DFT results

At the DFT (PBEsol) level, Li5LaF8 (I-4m2, No. 119) shows a computed band gap of 6.99 eV.
According to DFT (PBEsol), MnSbO2I (P2_1/m, No. 11) (remark: not the ground state) has a density of 5.460 g/cm³, a mean distance to the nearest neighbour of 2.199 Å, a lattice constant a of 6.937 Å, a lattice constant b of 4.074 Å, a lattice constant c of 7.222 Å and a β of the conventional cell of 90.23 °.
At the PET-MAD-S 1.6 (machine-learned potential) level, InTl2KBr4 (P2/m, No. 10) shows a formation energy of -1.26 eV/atom.
When GaFeCo2 (Fm-3m) is measured, the formation enthalpy is -103.2 kJ/mol (powder, 298 K, high-temperature direct synthesis calorimetry). According to r²SCAN+rVV10, GaFeCo2 (P4/mmm, No. 123) (remark: doubtful: it includes the strain energy of another functional's geometry) has a formation energy of -0.24 eV/atom.
According to DFT (PBEsol), PbGa2MgN4 (I-42m, No. 121) (on the lattice of MgGa2SnN4) (remark: without LO-TO splitting) has a highest zone-center phonon frequency of 630 cm-1.
According to PET-OMat-S+D3(BJ) (machine-learned potential), CsGeP (P3m1) (remark: without LO-TO splitting) has a highest zone-center phonon frequency of 319 cm-1.
At the DFT (PBEsol) level, Ga3InMg2O8 (R-3m, No. 166) shows a mean electron effective mass of 0.27 m_e.
According to r2SCAN meta-GGA, Bi3PtCa2 (R32, No. 155) (remark: doubtful: the cell and its end members may not have kept one structure) has an energy of mixing from CaBi and PtBi in the P63/mmc structure of 112.4 meV/atom.